Simulation summary

1. PtS2F2 [C2/m]: r2SCAN+rVV10 (remark: doubtful: two programs disagree under rev-vdW-DF2) unit-cell parameter a 7.150 Å, c-axis lattice parameter 8.772 Å
2. K2CdH4 [I4/mmm]: SevenNet-0 (machine-learned potential) (remark: without LO-TO splitting) ω_max(Γ) 1176 cm^-1
3. Ta8GaP3 [P422]: SCAN (remark: doubtful: it includes the strain energy of another functional's geometry) formation energy -0.56 eV/atom
4. Ag12Ga3Au [Fmm2]: HSE06 (remark: doubtful: the average over energy may be far from the value at the Fermi level itself, and can even change the other way) electronic density of states near the Fermi level (within about 0.4 eV) 0.253 states/eV per atom
5. Co3Pt2Cu [C2/m], -0.75% biaxial strain in the (001) plane: MACE-MPA-0 (machine-learned potential) strain energy per atom 1.431 meV per atom, mean in-plane stress (negative in compression) -2.378 GPa
6. C8H6N2O2S4 [P-1]: optB88-vdW calculated lowest direct band-gap energy E_dir 1.195 eV
7. SrY2H8 [P4/mmm]: SevenNet-l3i5 (machine-learned potential) VRH shear modulus G 22.54 GPa, E_VRH 57.18 GPa, single-crystal elastic constant C11 61.24 GPa, single-crystal elastic constant C12 35.41 GPa, single-crystal elastic constant C13 22.97 GPa, single-crystal elastic constant C33 86.15 GPa
8. MgTi3Fe4 [R-3m]: HSE06 (remark: doubtful) magnetic moment per atom 0.54 μB/atom
9. BaP2O4H4 [Ccce], -0.5% uniaxial strain along [001]: BLYP+D3(BJ) (remark: doubtful: it relaxed to a cell whose proportions differ from the given one's by over 8%) volume 12.3 Å³/atom [experiment: unstrained BaP2O4H4 (Ccce): volume 13.64 Å³/atom (296 K, diffraction)]
10. Y2InGa2Sb5 [I4mm]: OFR2 (remark: doubtful) electronic density of states near the Fermi level (within about 0.2 eV) 0.440 states/eV per atom
11. GaVSe4 [P21212]: HSE06 calculated bandgap energy 0.00 eV
12. Ba2Pd3O5 [Cmmm]: PET-OMat-S (machine-learned potential) volume 16.6 Å³/atom
13. NbVI6 [P-31m], -0.75% uniaxial strain along [11-20]: LDA magnetic moment per atom 0.37 μB/atom
14. Au6In2SnSb [Pmm2]: PET-OMat-S (machine-learned potential) (remark: without LO-TO splitting) ω_max(Γ) 147 cm^-1
15. Ba2ZrPbO6 [C2/m]: vdW-DF3-opt1 calculated bandgap energy 2.14 eV
16. tetragonal InTe [I4/mcm]: PET-OMat-S (machine-learned potential) volume 33.8 Å³/atom [experiment: InTe (Fm-3m): volume 29.22 Å³/atom (diffraction)]